DFT results

1. Mg<sub>2</sub>Y<sub>2</sub>CuAu<sub>3</sub> [I4mm]: HSE12s volume 20 Å³/atom
2. Ca4N2ClI [R-3m], +1.2% biaxial strain in the (11-20) plane: HSE06 volume 21 Å³/atom
3. KTlTeSe<sub>4</sub> [Cm]: PBEsol volume 29 Å³/atom
4. Ba<sub>6</sub>NaCd<sub>2</sub>In<sub>3</sub> [Immm], +1% biaxial strain in the (010) plane: HISS+SOC volume 40 Å³/atom
5. Fr<sub>2</sub>NbSeI<sub>5</sub> [I4mm]: PBEsol volume 41 Å³/atom
6. RbSrSb [P4/nmm]: rSCAN volume 46 Å³/atom
7. Hf<sub>2</sub>CrMn<sub>3</sub> [R-3m]: r2SCAN (remark: doubtful) volume 16 Å³/atom
8. NaAgYInI6 [R3]: r2SCAN+rVV10+SOC volume 38 Å³/atom
9. ordered InP<sub>0.25</sub>As<sub>0.5</sub>Sb<sub>0.25</sub> [I-4]: PET-OMAD-S (machine-learned potential) volume 29 Å³/atom
10. Cs<sub>3</sub>H<sub>2</sub>F [Immm], -0.75% biaxial strain in the (001) plane: r2SCAN+D3(BJ) volume 29 Å³/atom
11. LaSrSb2As2 [Amm2]: MACE-MPA-0 (machine-learned potential) volume 29 Å³/atom
12. CsCl-type PdCu, -1.5% biaxial strain in the (111) plane: LDA volume 12 Å³/atom; vs measured: unstrained PdCu (Pm-3m): volume 13.34 Å³/atom (diffraction)